First-principles data

We ran DFT-PBEsol on the (110) surface plane of gallium arsenide GaAs (slab thickness = 8.0 Å) and found that its VBM depth below vacuum is 5.0 eV. In experiments on it, the ionisation energy is 5.47 eV ((110) face).
We ran DFT (LDA) on the (010) surface plane of ordered ZnS<sub>0.75</sub>Se<sub>0.25</sub> (space group Cm) (slab thickness = 7.8 Å) (remark: doubtful: it includes the strain energy of another functional's geometry) and found that its surface formation energy is 0.7 J/m^2.
We ran SevenNet-l3i5 (machine-learned potential) on the (001) surface plane of stishovite (SiO<sub>2</sub>) (slab thickness = 5.4 Å) and found that its surface formation energy is 0.7 J/m^2. Experimentally, SiO2 (phase not stated) has a mean surface energy of 0.307 J/m² (silica).
When a neutral Cd-on-S antisite in CdBe3SSe3 (space group R3m) (32-atom cell) is calculated with PBE0@PBE, the computed maximum gap around the Fermi energy is 2.010 eV, the computed E<sub>gap</sub> (HOMO-LUMO) is 1.556 eV and the maximum atom-resolved spin moment is 0.129 Bohr magnetons.